First-principles data

Q: What does PET-OMat-S (machine-learned potential) give for ruthenium nickel silicide (RuNi7Si4) [C2/m]?
A: The V/N is 11 Å^3/atom.

Q: What does DFT (LDA) give for GeS3SeSn [P1]?
A: The V/N is 24 Å^3/atom.

Q: What does DFT-PBE give for the Ta-Ni compound TaNi3 [Pmmn]?
A: The V/N is 12 Å^3/atom.
Experiment gives TaNi3 (Pmmn) a volume of 12.34 Å³/atom (diffraction).

Task: estimate the PET-OMat-S (machine-learned potential) result for TiAl [P-3m1].
Answer: V/N 17 Å^3/atom

Q: What does DFT-PBE give for Al6As2PSb3 [Pmm2]?
A: The V/N is 26 Å^3/atom.

Q: What does DFT-PBEsol give for cobalt zirconium silicide (Co2ZrSi2) [I4/mmm]?
A: The V/N is 13 Å^3/atom.

Task: estimate the DFT-PBEsol result for hafnium zirconium niobium nitride (HfZrNb2N4) [Pmm2].
Answer: V/N 11 Å^3/atom

Q: What does DFT-PBE give for potassium sodium hydride (KNa3H4) [Pm-3m]?
A: The V/N is 17 Å^3/atom.

Q: What does SevenNet-l3i5 (machine-learned potential) give for In2As3Sc3N8 [Pm]?
A: The V/N is 15 Å^3/atom.

Q: What does MACE-MPA-0 (machine-learned potential) give for indium gallium aluminum nitride (In3GaAl2N6) [Cm]?
A: The V/N is 13 Å^3/atom.

Task: estimate the DFT-r2SCAN result for praseodymium tin germanide (Pr2SnGe2) [P4/mbm].
Answer: V/N 26 Å^3/atom

Q: What does DFT-PBEsol give for indium lead telluride (InPb4Te5) [I4/mmm]?
A: The V/N is 33 Å^3/atom.